Simulation summary

1. CSi₁₁ in P3m1: GGA-PBEsol atomic volume 18 Å^3/atom
2. Pb₂SnTiO₆ in P4mm, -1.5% biaxial strain parallel to (001): GGA-PBE atomic volume 14 Å^3/atom
3. CrFe₄B₂Si in I4/mcm, external pressure of 5 GPa: GGA-PBEsol atomic volume 9 Å^3/atom
4. CuCoNi₂Al₄ in Pmmm, +1% strain applied along the [010] axis: PET-OMat-S (machine-learned potential) atomic volume 12 Å^3/atom
5. hcp elemental silver in P6₃/mmc, +1% strain applied along the [0001] axis: EAM (force field) atomic volume 17 Å^3/atom [measured: unstrained Ag (P63/mmc): volume = 17.81 Å³/atom (diffraction)]
6. Al₃NP₂ in P3m1: PET-MAD-S 1.6 (machine-learned potential) atomic volume 17 Å^3/atom
7. ordered Mg₀.₅Zn₀.₅O in R3̄m, -2% biaxial strain parallel to (0001): GGA-PBE atomic volume 10 Å^3/atom
8. ZrWO₅ in Pm: PET-MAD-S 1.6 (machine-learned potential) atomic volume 14 Å^3/atom